Crystal, Space group, System, experimental value, Functional, Atomic volume [Å3/atom]
GdCoPbSi2, Aem2, at 7.5 GPa, -, HSE, 17.5
trigonal GaIn5P3Sb3, "P3m1, No. 156", -, -, PET-MAD-S 1.6 (machine-learned potential), 29.1
monoclinic Ta6W intermetallic, "C2/m, No. 12", -, -, EAM (force field), 17.6
orthorhombic Ba2PtCuAl4 intermetallic, "Amm2, No. 38", -, -, SevenNet-l3i5 (machine-learned potential), 24.4
TiNiAgAl, F-43m, -, -, r²SCAN, 14.3
tetragonal zirconium iridium silicide ZrIr2Si2, "I4/mmm, No. 139", -, -, SevenNet-l3i5 (machine-learned potential), 15.7
orthorhombic Rh2CoSe2O2, "Imma, No. 74", -, -, r²SCAN, 13.8
orpiment (As2S3), -, -1.2% uniaxial strain parallel to [001], unstrained As2S3 (P21/c): volume = 23.38 Å³/atom (diffraction), rev-vdW-DF2, 22.6